Calculated properties

hcp Cu | optB88-vdW | atomic volume 11.8 A^3/atom [measured: Cu (Fm-3m): volume 11.81 Å³/atom (diffraction)]
RbIF₆ (R3̄m) | PBEsol | atomic volume 17.9 A^3/atom